Relaxed structures from a DFT study of Ta on Si's site in ZrSiO4 (I41/amd)

They can include metastable forms and reference structures, such as a clean host or a free molecule. Learned potentials proposed many of the starting structures, and made any amorphous part.

A periodic cell (O64Si15TaZr16, charge +1), relaxed in DD-RSH-CAM with forces of up to 0.11 eV/Å left:
96
Lattice="6.6226 -6.6226 5.988 6.6226 6.6226 5.988 -6.6226 -6.6226 5.988" pbc="T T T"
O -1.206 -1.634 2.663
O 1.206 -1.633 2.663
Si 0 -1.652 3.741
Zr 3.397 1.655 3.796
O 3.318 -2.862 4.168
O 3.331 -0.441 4.169
O 0 -2.858 4.817
O -0.001 -0.425 4.805
Zr 0 -4.968 5.24
Si 3.315 -1.652 5.24
O -4.544 -4.968 5.676
O -2.11 -4.967 5.662
O 2.11 -4.968 5.662
O 4.544 -4.967 5.676
O 2.118 1.655 5.731
O 4.542 1.655 5.684
O 2.106 -1.65 6.312
O 4.527 -1.638 6.311
Si -3.316 -4.968 6.739
Si 3.316 -4.968 6.739
Zr 0 -1.677 6.724
Zr 6.623 -1.571 6.685
Zr 6.623 4.88 6.684
Si 3.335 1.655 6.775
O 6.621 -6.293 7.009
O 6.624 -3.641 7.011
O 0 -6.171 7.143
O 0 -3.765 7.143
O 6.623 0.459 7.164
O 6.623 2.852 7.165
O -3.333 -6.174 7.817
O 3.334 -6.174 7.817
O -3.335 -3.762 7.817
O 3.334 -3.762 7.817
O 3.344 0.445 7.842
O 3.345 2.865 7.843
Zr -3.315 -8.276 8.234
Zr 3.315 -8.276 8.234
Si 0 -4.968 8.217
Ta 6.623 -4.968 8.234
Zr 3.315 -1.66 8.234
Si 6.623 1.655 8.251
O -1.209 -8.246 8.625
O 1.21 -8.246 8.626
O -1.21 -1.69 8.626
O 1.21 -1.69 8.626
O 5.417 -1.679 8.651
O 7.829 -1.678 8.651
O -1.196 -4.967 9.304
O 1.196 -4.968 9.303
O 5.419 1.655 9.325
O 7.826 1.654 9.325
O 5.297 -4.968 9.459
O 7.949 -4.971 9.458
Si 0 -8.256 9.693
Si 0 -1.68 9.693
Si 6.623 -1.662 9.728
Zr 3.332 1.655 9.744
Zr 9.914 1.655 9.744
Zr 3.226 -4.968 9.783
O 3.305 -9.485 10.156
O 3.293 -7.064 10.157
O 3.293 -2.871 10.157
O 9.952 -2.872 10.157
O 3.305 -0.451 10.156
O 9.941 -0.45 10.156
O 0 -9.473 10.737
O 0 -0.463 10.736
O 0 -7.049 10.785
O 0 -2.887 10.785
O 6.623 -2.89 10.791
O 6.622 -0.456 10.806
Zr 0 -11.591 11.105
Si 3.308 -8.275 11.228
Zr 0 -4.968 11.228
Si 3.308 -1.66 11.228
Si 9.938 -1.66 11.228
Zr 6.623 -4.968 11.351
O 2.081 -4.968 11.671
O 4.505 -4.968 11.72
O 2.096 -8.26 12.299
O 4.517 -8.273 12.301
O 2.096 -1.674 12.299
O 4.518 -1.663 12.3
O 8.728 -1.663 12.3
O 11.149 -1.675 12.299
Zr 6.623 -1.636 12.712
Si 3.288 -4.968 12.763
O 6.623 -6.18 13.159
O 6.623 -3.756 13.159
O 3.278 -6.178 13.831
O 3.278 -3.758 13.831
Zr 3.308 -8.283 14.222
Si 6.623 -4.968 14.222
O 5.411 -4.968 15.284
O 7.835 -4.967 15.285

A periodic cell (O64Si15TaZr16, net moment 1 μB), relaxed in DD-RSH-CAM with forces of up to 0.21 eV/Å left:
96
Lattice="6.6226 -6.6226 5.988 6.6226 6.6226 5.988 -6.6226 -6.6226 5.988" pbc="T T T"
O -1.192 -1.618 2.639
O 1.217 -1.635 2.679
Si -0.003 -1.653 3.738
Zr 3.344 1.638 3.807
O 3.323 -2.874 4.176
O 3.346 -0.458 4.161
O -0.006 -2.872 4.804
O -0.057 -0.461 4.837
Zr -0.001 -4.97 5.237
Si 3.313 -1.658 5.239
O 4.509 -5.029 5.637
O -4.509 -4.915 5.638
O -2.099 -4.966 5.673
O 2.1 -4.979 5.671
O 4.543 1.649 5.683
O 2.125 1.67 5.763
O 2.096 -1.649 6.3
O 4.515 -1.625 6.315
Si -3.319 -4.969 6.738
Si 3.319 -4.974 6.737
Zr -0.012 -1.678 6.716
Zr 6.611 -1.629 6.668
Zr 6.637 4.93 6.669
Si 3.349 1.657 6.785
O 6.804 -6.27 6.906
O 6.441 -3.673 6.906
O 0.002 -6.173 7.143
O -0.001 -3.77 7.143
O 6.618 0.446 7.163
O 6.627 2.856 7.162
O -3.336 -6.188 7.798
O 3.354 -6.163 7.836
O -3.354 -3.779 7.836
O 3.337 -3.756 7.798
O 3.368 2.872 7.846
O 3.351 0.445 7.85
Zr -3.314 -8.281 8.229
Zr 3.327 -8.268 8.235
Si 0 -4.971 8.225
Ta 6.622 -4.971 8.229
Zr 3.313 -1.663 8.232
Si 6.623 1.651 8.24
O -1.206 -8.242 8.614
O 1.222 -8.225 8.618
O -1.221 -1.717 8.618
O 1.206 -1.7 8.613
O 7.816 -1.702 8.629
O 5.407 -1.686 8.666
O -1.205 -4.976 9.302
O 1.206 -4.967 9.301
O 7.825 1.649 9.321
O 5.421 1.652 9.321
O 7.918 -5.153 9.558
O 5.328 -4.788 9.558
Si 0.007 -8.245 9.678
Si -0.006 -1.698 9.679
Si 6.626 -1.668 9.726
Zr 9.916 1.642 9.744
Zr 3.33 1.663 9.748
Zr 3.28 -4.959 9.798
O 3.324 -9.473 10.141
O 3.277 -2.862 10.149
O 9.922 -0.471 10.14
O 3.31 -7.059 10.164
O 9.935 -2.882 10.164
O 3.301 -0.445 10.164
O 0.018 -9.469 10.699
O -0.019 -0.473 10.699
O -0.003 -7.052 10.781
O 0.002 -2.891 10.782
O 6.682 -2.858 10.826
O 6.63 -0.448 10.792
Zr 0.002 -11.593 11.121
Si 3.306 -8.277 11.226
Zr 0.002 -4.971 11.226
Si 3.31 -1.661 11.226
Si 9.94 -1.665 11.226
Zr 6.622 -4.972 11.34
O 2.081 -4.969 11.671
O 4.499 -4.991 11.752
O 2.089 -8.281 12.287
O 4.502 -8.295 12.311
O 2.109 -1.695 12.302
O 4.528 -1.671 12.287
O 11.157 -1.662 12.288
O 8.745 -1.647 12.312
Zr 6.633 -1.642 12.707
Si 3.274 -4.978 12.774
O 6.622 -6.192 13.167
O 6.625 -3.751 13.166
O 3.254 -6.193 13.834
O 3.272 -3.765 13.838
Zr 3.297 -8.298 14.217
Si 6.623 -4.971 14.219
O 5.405 -4.973 15.275
O 7.841 -4.97 15.275

A periodic cell (O64Si15TaZr16, charge -1), relaxed in DD-RSH-CAM with forces of up to 0.24 eV/Å left:
96
Lattice="6.6226 -6.6226 5.988 6.6226 6.6226 5.988 -6.6226 -6.6226 5.988" pbc="T T T"
O 1.196 -1.626 2.631
O -1.209 -1.646 2.701
Si 0.026 -1.683 3.752
Zr 3.31 1.68 3.787
O 3.28 -2.838 4.155
O 3.31 -0.427 4.16
O 0.004 -2.93 4.786
O 0.198 -0.571 4.92
Zr -0.007 -4.996 5.233
Si 3.316 -1.636 5.231
O -4.526 -4.992 5.641
O 2.092 -5.007 5.631
O 4.491 -4.881 5.613
O -2.114 -4.98 5.674
O 2.157 1.634 5.741
O 4.562 1.668 5.665
O 2.139 -1.645 6.332
O 4.544 -1.643 6.278
Si -3.338 -4.96 6.738
Si 3.3 -4.931 6.711
Zr 0.032 -1.709 6.726
Zr 6.632 -1.628 6.666
Zr 6.612 4.923 6.669
Si 3.38 1.657 6.77
O 6.421 -6.264 6.921
O 6.705 -3.669 6.947
O 0 -6.189 7.139
O 0.01 -3.788 7.134
O 6.634 0.449 7.143
O 6.613 2.864 7.165
O 3.146 -3.702 7.736
O -3.38 -6.155 7.828
O 3.37 -6.159 7.769
O -3.336 -3.741 7.8
O 3.369 0.448 7.837
O 3.357 2.871 7.838
Zr -3.327 -8.257 8.23
Zr 3.318 -8.268 8.238
Si 0.018 -4.985 8.23
Zr 3.323 -1.665 8.217
Si 6.619 1.646 8.225
Ta 6.422 -4.989 8.276
O 1.208 -8.253 8.6
O -1.22 -8.247 8.619
O -1.214 -1.703 8.616
O 1.21 -1.687 8.621
O 5.424 -1.648 8.615
O 7.84 -1.682 8.663
O -1.208 -4.969 9.286
O 1.219 -4.99 9.3
O 5.417 1.632 9.31
O 7.824 1.635 9.301
O 7.84 -4.78 9.544
Si 0.003 -8.251 9.673
Zr 3.483 -4.941 9.663
Si -0.002 -1.682 9.681
Si 6.611 -1.681 9.715
Zr 3.327 1.649 9.739
Zr 9.911 1.669 9.726
O 5.427 -5.602 9.758
O 3.258 -7.09 10.116
O 9.957 -2.855 10.146
O 3.345 -2.85 10.122
O 3.31 -0.443 10.147
O 9.957 -0.442 10.144
O 3.304 -9.5 10.16
O 0.01 -9.472 10.703
O 0 -0.459 10.706
O 0.009 -7.061 10.77
O -0.002 -2.876 10.78
O 6.539 -2.876 10.807
O 6.614 -0.467 10.79
Zr -0.008 -11.577 11.139
Si 3.314 -8.268 11.209
Zr 0.055 -4.975 11.191
Si 3.31 -1.657 11.21
Si 9.937 -1.65 11.219
Zr 6.663 -5.03 11.345
O 2.082 -4.939 11.682
O 4.534 -4.842 11.767
O 2.117 -8.255 12.298
O 4.536 -8.255 12.267
O 2.09 -1.663 12.272
O 8.719 -1.655 12.277
O 11.137 -1.682 12.299
O 4.497 -1.638 12.309
Si 3.283 -4.927 12.747
Zr 6.612 -1.657 12.695
O 6.629 -6.193 13.181
O 6.659 -3.751 13.173
O 3.301 -6.155 13.811
O 3.251 -3.733 13.845
Zr 3.31 -8.266 14.203
Si 6.631 -4.966 14.228
O 5.408 -4.95 15.276
O 7.845 -4.974 15.285

A periodic cell (O64Si15TaZr16, charge -2, net moment 1 μB), relaxed in DD-RSH-CAM with forces of up to 0.13 eV/Å left:
96
Lattice="6.6226 -6.6226 5.988 6.6226 6.6226 5.988 -6.6226 -6.6226 5.988" pbc="T T T"
O 1.089 -0.234 1.864
O -1.179 -1.669 2.683
O 1.304 -2.263 2.946
Si 0.024 -1.786 3.762
Zr 3.319 1.669 3.787
O 3.443 -2.889 4.206
O 3.233 -0.458 4.165
O 0.077 -0.518 4.787
O -0.168 -2.915 4.916
Zr -0.014 -4.99 5.24
Si 3.311 -1.669 5.234
O -2.107 -4.958 5.642
O 4.477 -4.985 5.618
O -4.521 -5.001 5.695
O 2.071 -4.947 5.664
O 4.519 1.641 5.671
O 2.113 1.667 5.752
O 2.102 -1.71 6.309
O 4.51 -1.59 6.313
Si -3.288 -4.956 6.747
Si 3.296 -4.972 6.718
Zr -0.014 -1.673 6.722
Zr 6.614 -1.65 6.674
Zr 6.625 5.133 6.687
Si 3.337 1.657 6.774
O 6.594 -3.7 6.969
O -0.003 -6.163 7.144
O 6.576 2.846 7.118
O -0.005 -3.756 7.187
O 6.631 0.441 7.161
O 3.293 -6.18 7.793
O -3.131 -6.132 7.834
O 3.346 -3.763 7.788
O -3.317 -3.723 7.792
O 3.341 0.442 7.836
O 3.35 2.868 7.84
Ta 6.662 -5.308 8.013
Zr 3.324 -8.272 8.221
Zr -3.514 -8.211 8.23
Si 0.007 -4.969 8.245
Zr 3.317 -1.667 8.218
Si 6.614 1.667 8.218
O -1.241 -8.218 8.606
O 1.197 -8.236 8.621
O 1.213 -1.657 8.631
O 5.411 -1.674 8.635
O 7.83 -1.682 8.649
O -1.212 -1.633 8.631
O 1.233 -4.976 9.291
O -1.183 -4.947 9.33
O 5.403 1.649 9.301
O 7.809 1.618 9.317
O 5.353 -5.063 9.403
O 7.94 -4.89 9.487
Si -0.036 -8.203 9.673
Si 0.001 -1.656 9.704
Si 6.614 -1.679 9.714
Zr 3.309 1.644 9.745
Zr 9.917 1.689 9.709
Zr 3.317 -4.977 9.753
O 3.298 -7.081 10.139
O 3.342 -2.877 10.109
O 3.3 -0.465 10.142
O 9.906 -0.436 10.143
O 3.295 -9.494 10.161
O 9.96 -2.845 10.156
O -0.023 -9.408 10.728
O -0.007 -2.873 10.746
O -0.01 -7.013 10.773
O 6.591 -2.875 10.798
O 6.607 -0.463 10.785
O 0.012 -0.445 10.771
Zr -0.042 -11.522 11.129
Si 3.301 -8.277 11.223
Zr 6.656 -4.982 11.2
Zr 0.006 -4.92 11.24
Si 3.327 -1.688 11.204
Si 9.912 -1.636 11.227
O 2.111 -4.954 11.648
O 4.521 -4.972 11.683
O 2.115 -1.778 12.247
O 2.089 -8.262 12.286
O 4.498 -8.242 12.306
O 4.527 -1.652 12.262
O 8.697 -1.664 12.289
O 11.101 -1.628 12.314
Si 3.309 -4.949 12.738
Zr 6.574 -1.661 12.717
O 6.636 -6.189 13.105
O 6.621 -3.758 13.127
O 3.27 -6.172 13.796
O 3.314 -3.751 13.815
Zr 3.295 -8.266 14.221
Si 6.625 -4.979 14.178
O 5.392 -5.007 15.217
O 7.851 -4.975 15.233

A periodic cell (O64Si15TaZr16, charge -4, net moment 1 μB), relaxed in DD-RSH-CAM with forces of up to 0.12 eV/Å left:
96
Lattice="6.6226 -6.6226 5.988 6.6226 6.6226 5.988 -6.6226 -6.6226 5.988" pbc="T T T"
O 1.22 -1.653 2.69
O -1.251 -2.275 2.924
Si 0.009 -1.776 3.756
Zr 3.311 1.638 3.807
O 3.364 -2.871 4.173
O 3.353 -0.461 4.176
O -0.089 -0.526 4.796
O 0.226 -2.895 4.902
Zr -0.062 -4.982 5.181
Si 3.338 -1.662 5.24
O -1.943 -4.884 5.422
O -4.419 -4.912 5.48
O 2.147 -4.954 5.625
O 4.546 -5.03 5.672
O 2.151 1.667 5.74
O 4.564 1.67 5.674
O 2.14 -1.62 6.317
O 4.547 -1.617 6.296
Si 3.315 -4.951 6.728
Zr 0.026 -1.682 6.71
Zr 6.634 -1.655 6.651
Zr 6.65 5.158 6.692
Si 3.372 1.681 6.78
O 6.454 -3.632 6.95
O 0.006 -6.161 7.137
Si -4.292 -5.103 7.089
O 6.713 0.442 7.091
O 6.759 2.861 7.064
O 0.013 -3.729 7.192
O -3.324 -6.22 7.846
O 3.18 -6.119 7.831
O 3.346 -3.712 7.773
O 3.396 0.44 7.804
O 3.377 2.9 7.818
O 5.587 -6.867 7.862
O -3.525 -3.809 7.866
Ta 6.641 -5.286 7.963
Si 6.73 1.668 8.142
Zr -3.293 -8.257 8.223
Zr 3.555 -8.211 8.241
Si -0.012 -4.959 8.22
Zr 3.344 -1.62 8.237
O -1.174 -8.231 8.605
O 1.268 -8.193 8.582
O -1.206 -1.66 8.625
O 7.841 -1.685 8.62
O 1.225 -1.619 8.621
O 5.423 -1.647 8.656
O 5.512 1.591 9.165
O 7.911 1.657 9.246
O -1.223 -4.961 9.289
O 1.195 -4.94 9.299
O 7.868 -5.103 9.537
O 5.335 -4.8 9.51
Si 0.064 -8.189 9.643
Si 6.646 -1.673 9.704
Si 0.012 -1.644 9.69
Zr 9.95 1.63 9.742
Zr 3.367 -4.939 9.76
Zr 3.472 1.713 9.783
O 3.198 -9.447 10.126
O 9.943 -2.881 10.137
O 9.96 -0.479 10.125
O 3.357 -0.447 10.131
O 3.433 -7.054 10.166
O 3.299 -2.841 10.154
O 0.051 -9.392 10.692
O 0.026 -7.005 10.738
O 0.029 -2.868 10.717
O 6.686 -2.852 10.802
O 6.679 -0.463 10.769
O 0.003 -0.433 10.752
Zr 0.072 -11.494 11.098
Si 3.33 -8.288 11.212
Zr 6.612 -4.97 11.202
Zr 0.041 -4.912 11.195
Si 9.949 -1.677 11.207
Si 3.361 -1.629 11.223
O 2.141 -4.98 11.631
O 4.535 -4.972 11.746
O 11.163 -1.748 12.244
O 4.525 -8.364 12.298
O 2.121 -8.248 12.279
O 4.581 -1.67 12.274
O 2.176 -1.616 12.309
O 8.75 -1.64 12.262
Zr 6.695 -1.633 12.697
Si 3.306 -4.984 12.758
O 6.629 -6.189 13.104
O 6.644 -3.741 13.123
O 3.292 -6.211 13.802
O 3.3 -3.764 13.813
Zr 3.307 -8.366 14.196
Si 6.652 -4.971 14.17
O 5.41 -4.972 15.214
O 7.876 -4.99 15.196

A periodic cell (O64Si15TaZr16, charge -5), relaxed in DD-RSH-CAM with forces of up to 0.19 eV/Å left:
96
Lattice="6.6226 -6.6226 5.988 6.6226 6.6226 5.988 -6.6226 -6.6226 5.988" pbc="T T T"
O 1.235 -1.701 2.719
O -1.258 -2.318 2.99
Si 0.02 -1.795 3.772
Zr 3.301 1.636 3.785
O 3.376 -2.875 4.184
O 3.35 -0.462 4.174
O -0.082 -0.535 4.802
O 0.247 -2.904 4.927
Zr -0.061 -4.986 5.18
Si 3.337 -1.659 5.241
O -1.934 -4.858 5.418
O -4.404 -4.938 5.474
O 2.143 -4.95 5.626
O 4.538 -5.034 5.681
O 2.148 1.67 5.731
O 4.56 1.671 5.665
O 2.139 -1.613 6.316
O 4.539 -1.601 6.3
Zr 6.632 -1.676 6.649
Si 3.306 -4.943 6.732
Zr 0.028 -1.68 6.718
Zr 6.671 5.244 6.705
Si 3.371 1.69 6.77
O 6.407 -3.602 6.968
O 0.003 -6.156 7.133
Si -4.344 -5.157 7.085
O 6.718 0.431 7.094
O 6.758 2.846 7.07
O 0.02 -3.725 7.201
O -3.309 -6.223 7.846
O 3.154 -6.107 7.833
O 3.338 -3.698 7.769
O 3.393 0.45 7.8
O 3.392 2.907 7.809
O 5.505 -6.91 7.921
Ta 6.625 -5.341 7.93
O -3.561 -3.828 7.861
Si 6.733 1.655 8.143
Zr -3.298 -8.255 8.226
Zr 3.612 -8.188 8.233
Si -0.013 -4.958 8.223
Zr 3.347 -1.61 8.235
O -1.175 -8.225 8.601
O 1.267 -8.173 8.572
O -1.207 -1.661 8.624
O 7.841 -1.682 8.623
O 1.228 -1.608 8.615
O 5.413 -1.633 8.673
O 5.516 1.564 9.167
O -1.23 -4.955 9.28
O 1.194 -4.944 9.299
O 7.915 1.65 9.251
O 7.864 -5.109 9.512
O 5.322 -4.817 9.512
Si 0.067 -8.165 9.635
Si 6.646 -1.675 9.704
Si 0.015 -1.638 9.691
Zr 9.962 1.625 9.74
Zr 3.371 -4.937 9.765
Zr 3.467 1.724 9.782
O 3.173 -9.445 10.122
O 9.944 -2.883 10.13
O 9.958 -0.478 10.118
O 3.363 -0.443 10.13
O 3.437 -7.054 10.176
O 3.301 -2.836 10.153
O 0.054 -9.364 10.684
O 0.021 -6.979 10.721
O 0.053 -2.876 10.691
O 0.009 -0.419 10.735
O 6.687 -2.859 10.795
O 6.686 -0.467 10.772
Zr 0.085 -11.456 11.128
Si 3.33 -8.296 11.21
Zr 6.612 -4.976 11.181
Zr 0.036 -4.895 11.206
Si 9.952 -1.676 11.2
Si 3.375 -1.625 11.222
O 2.145 -4.978 11.633
O 4.54 -4.967 11.755
O 11.167 -1.735 12.228
O 8.748 -1.642 12.246
O 4.527 -8.377 12.296
O 2.127 -8.248 12.281
O 4.601 -1.671 12.263
O 2.202 -1.621 12.317
Zr 6.706 -1.639 12.7
Si 3.308 -4.987 12.76
O 6.627 -6.186 13.102
O 6.646 -3.74 13.119
O 3.292 -6.218 13.797
O 3.302 -3.769 13.817
Zr 3.299 -8.39 14.19
Si 6.656 -4.967 14.172
O 5.406 -4.965 15.206
O 7.89 -4.981 15.183

A periodic cell (O64Si15TaZr16, charge -3, net moment 2 μB), relaxed in DD-RSH-CAM with forces of up to 0.11 eV/Å left:
96
Lattice="6.6226 -6.6226 5.988 6.6226 6.6226 5.988 -6.6226 -6.6226 5.988" pbc="T T T"
O -1.223 -1.655 2.681
O 1.195 -1.679 2.661
Zr 2.841 1.756 3.653
Si -0.004 -1.688 3.751
O 3.334 -2.839 4.183
O 3.26 -0.423 4.168
O 0.014 -2.937 4.787
O -0.006 -0.539 4.885
Zr 0.038 -5.064 5.214
Si 3.324 -1.618 5.245
O -4.446 -5.033 5.592
O -2.055 -4.987 5.658
O 2.127 -4.953 5.68
O 4.535 -4.91 5.67
O 2.098 1.666 5.71
O 4.586 1.668 5.788
O 2.137 -1.677 6.338
O 4.541 -1.633 6.319
Si -3.282 -4.96 6.712
Zr 0.024 -1.677 6.714
Zr 6.68 -1.666 6.73
Si 3.327 1.645 6.749
Zr 6.615 4.957 6.678
Si 3.342 -4.966 6.755
O 6.577 -6.262 6.937
O 6.923 -3.714 6.926
O 0.011 -6.168 7.125
O 0.018 -3.771 7.137
O 6.623 0.442 7.152
O 6.631 2.868 7.19
O -3.346 -3.703 7.721
O 3.335 -6.197 7.792
O -3.345 -6.149 7.791
O 3.361 -3.776 7.848
O 3.318 0.426 7.828
O 3.305 2.844 7.849
Zr 3.308 -8.287 8.22
Si -0.011 -4.966 8.232
Zr 3.392 -1.688 8.249
Si 6.638 1.634 8.225
Zr -3.346 -8.204 8.266
Ta 6.86 -4.995 8.409
O 5.513 -1.876 8.64
O -1.173 -1.674 8.6
O 1.262 -1.72 8.643
O 7.883 -1.492 8.582
O -1.218 -8.219 8.656
O 1.229 -8.224 8.655
O -1.198 -4.978 9.303
O 1.231 -4.982 9.275
O 5.434 1.597 9.312
O 7.846 1.646 9.313
O 5.346 -5.115 9.542
Si 0.005 -8.251 9.707
O 7.585 -3.565 9.704
Si 0.025 -1.694 9.68
Zr 3.333 1.634 9.725
Zr 3.295 -4.982 9.813
Si 6.755 -1.988 9.759
Zr 9.95 1.687 9.754
O 3.31 -7.083 10.135
O 10.007 -2.782 10.097
O 3.374 -0.477 10.129
O 3.332 -9.502 10.157
O 3.317 -2.875 10.202
O 9.97 -0.384 10.197
O -0.01 -9.484 10.716
O 0.009 -0.473 10.705
O 0.011 -7.066 10.802
O -0.006 -2.882 10.78
O 6.772 -0.582 10.763
O 6.07 -2.777 11.101
Zr 0.035 -11.597 11.215
Si 3.339 -8.279 11.212
Zr -0.097 -4.98 11.196
Si 3.31 -1.645 11.249
Si 9.94 -1.635 11.217
Zr 6.569 -4.876 11.289
O 2.041 -4.961 11.676
O 4.438 -4.987 11.742
O 4.535 -8.272 12.289
O 2.13 -8.219 12.26
O 2.058 -1.655 12.265
O 8.727 -1.712 12.285
O 11.134 -1.67 12.306
O 4.419 -1.504 12.411
Zr 6.558 -1.643 12.722
Si 3.23 -4.94 12.773
O 6.627 -6.179 13.183
O 6.682 -3.717 13.275
O 3.281 -6.143 13.847
O 3.26 -3.72 13.831
Zr 3.302 -8.246 14.207
Si 6.639 -4.979 14.253
O 5.412 -4.97 15.305
O 7.855 -5.012 15.315

A periodic cell (O64Si15TaZr16, charge -3), relaxed in DD-RSH-CAM with forces of up to 0.23 eV/Å left:
96
Lattice="6.6226 -6.6226 5.988 6.6226 6.6226 5.988 -6.6226 -6.6226 5.988" pbc="T T T"
O -1.219 -1.666 2.675
O 1.194 -1.668 2.677
Zr 2.684 1.714 3.587
Si -0.012 -1.711 3.758
O 3.346 -2.854 4.191
O 3.222 -0.436 4.157
O 0.009 -2.957 4.788
O -0.03 -0.563 4.887
Zr 0.039 -5.065 5.227
Si 3.311 -1.623 5.242
O -4.467 -5.011 5.596
O -2.068 -4.995 5.651
O 2.151 -4.959 5.682
O 4.571 -4.941 5.679
O 2.102 1.692 5.697
O 4.627 1.673 5.836
O 2.129 -1.686 6.34
O 4.536 -1.612 6.309
Si -3.293 -4.964 6.716
Zr 0.012 -1.671 6.719
Zr 6.671 -1.611 6.732
Si 3.329 1.655 6.737
Zr 6.623 4.908 6.69
Si 3.366 -4.97 6.757
O 6.705 -6.296 6.996
O 6.841 -3.66 6.962
O 0.023 -6.166 7.128
O 0.031 -3.769 7.139
O 6.634 0.452 7.157
O 6.655 2.876 7.208
O -3.331 -3.695 7.702
O -3.32 -6.172 7.779
O 3.365 -6.2 7.795
O 3.387 -3.771 7.839
O 3.303 0.434 7.823
O 3.303 2.849 7.85
Zr 3.307 -8.286 8.22
Si 0.021 -4.964 8.235
Zr 3.379 -1.681 8.245
Si 6.646 1.637 8.236
Zr -3.339 -8.218 8.267
Ta 6.824 -4.984 8.327
O 5.495 -1.84 8.645
O -1.181 -1.672 8.615
O 7.869 -1.468 8.588
O -1.217 -8.223 8.666
O 1.236 -8.219 8.663
O 1.255 -1.703 8.656
O -1.145 -4.978 9.319
O 1.275 -4.98 9.262
O 5.434 1.599 9.308
O 7.85 1.642 9.322
O 5.358 -5.1 9.548
O 7.502 -3.566 9.649
Si 0.011 -8.255 9.708
Si 0.018 -1.679 9.691
Zr 3.338 1.637 9.721
Zr 3.309 -4.982 9.823
Si 6.735 -1.953 9.759
Zr 9.951 1.67 9.754
O 3.315 -7.086 10.139
O 9.951 -2.802 10.093
O 3.36 -0.472 10.137
O 3.33 -9.502 10.159
O 3.319 -2.87 10.194
O 9.98 -0.398 10.197
O 0.008 -9.494 10.714
O -0.007 -0.46 10.727
O 0.016 -7.072 10.807
O 0.002 -2.871 10.79
O 6.767 -0.555 10.765
O 6.086 -2.749 11.106
Zr 0.042 -11.587 11.171
Si 3.335 -8.281 11.218
Zr -0.098 -4.98 11.179
Zr 6.587 -4.882 11.242
Si 9.938 -1.654 11.213
Si 3.311 -1.648 11.251
O 2.037 -4.962 11.681
O 4.433 -4.984 11.736
O 4.528 -8.278 12.297
O 2.118 -8.223 12.26
O 2.058 -1.674 12.267
O 8.732 -1.703 12.293
O 11.145 -1.686 12.295
O 4.419 -1.516 12.413
Zr 6.561 -1.644 12.727
Si 3.232 -4.948 12.773
O 6.632 -6.189 13.181
O 6.687 -3.7 13.282
O 3.282 -6.151 13.849
O 3.258 -3.731 13.839
Zr 3.295 -8.266 14.216
Si 6.641 -4.976 14.23
O 5.421 -4.972 15.3
O 7.85 -5.012 15.31

A periodic cell (O64Si15TaZr16, charge -3), relaxed in r2SCAN with forces of up to 0.13 eV/Å left:
96
Lattice="6.6226 -6.6226 5.988 6.6226 6.6226 5.988 -6.6226 -6.6226 5.988" pbc="T T T"
O -1.23 -1.667 2.678
O 1.202 -1.669 2.677
Zr 2.751 1.718 3.602
Si -0.012 -1.705 3.759
O 3.348 -2.86 4.192
O 3.232 -0.411 4.169
O 0.007 -2.959 4.79
O -0.023 -0.533 4.875
Zr 0.034 -5.069 5.228
Si 3.316 -1.618 5.242
O -4.477 -5.02 5.605
O -2.059 -4.994 5.652
O 2.134 -4.953 5.687
O 4.581 -4.934 5.69
O 2.085 1.679 5.701
O 4.622 1.677 5.826
O 2.121 -1.691 6.335
O 4.55 -1.613 6.306
Si -3.289 -4.962 6.719
Zr 0.015 -1.673 6.72
Zr 6.668 -1.613 6.727
Si 3.321 1.65 6.735
Zr 6.617 4.905 6.689
Si 3.359 -4.969 6.758
O 6.711 -6.308 7.002
O 6.88 -3.651 6.985
O 0.004 -6.178 7.139
O 0.004 -3.763 7.148
O 6.633 0.446 7.151
O 6.656 2.882 7.209
O -3.313 -3.678 7.697
O -3.307 -6.18 7.78
O 3.35 -6.21 7.792
O 3.376 -3.764 7.843
O 3.3 0.419 7.817
O 3.295 2.855 7.846
Zr 3.304 -8.291 8.22
Si -0.024 -4.967 8.244
Zr 3.383 -1.678 8.248
Si 6.649 1.634 8.236
Zr -3.338 -8.218 8.268
Ta 6.867 -4.993 8.347
O 5.489 -1.837 8.644
O -1.19 -1.664 8.614
O 7.878 -1.444 8.597
O -1.23 -8.233 8.673
O 1.244 -8.224 8.665
O 1.268 -1.703 8.661
O -1.221 -4.983 9.316
O 1.245 -4.98 9.268
O 5.423 1.594 9.3
O 7.864 1.642 9.317
O 5.348 -5.108 9.515
Si 0.01 -8.26 9.71
O 7.545 -3.55 9.676
Si 0.017 -1.679 9.69
Zr 3.338 1.636 9.722
Zr 3.3 -4.982 9.805
Si 6.738 -1.951 9.763
Zr 9.952 1.676 9.752
O 3.313 -7.076 10.135
O 9.996 -2.821 10.097
O 3.369 -0.463 10.14
O 3.329 -9.514 10.166
O 3.321 -2.884 10.198
O 9.984 -0.388 10.202
O 0.01 -9.511 10.717
O -0.014 -0.447 10.724
O 0.015 -7.062 10.8
O -0.002 -2.883 10.783
O 6.762 -0.545 10.766
O 6.037 -2.76 11.088
Zr 0.041 -11.591 11.186
Si 3.336 -8.277 11.217
Zr -0.094 -4.979 11.183
Zr 6.586 -4.891 11.228
Si 9.941 -1.659 11.211
Si 3.316 -1.65 11.251
O 2.027 -4.961 11.678
O 4.45 -4.997 11.731
O 4.543 -8.268 12.289
O 2.111 -8.215 12.26
O 2.052 -1.677 12.265
O 8.712 -1.716 12.276
O 11.148 -1.685 12.302
O 4.429 -1.495 12.415
Zr 6.556 -1.647 12.728
Si 3.236 -4.948 12.765
O 6.636 -6.2 13.178
O 6.694 -3.692 13.275
O 3.288 -6.157 13.845
O 3.263 -3.716 13.826
Zr 3.304 -8.257 14.215
Si 6.643 -4.978 14.227
O 5.411 -4.969 15.293
O 7.861 -5.019 15.306
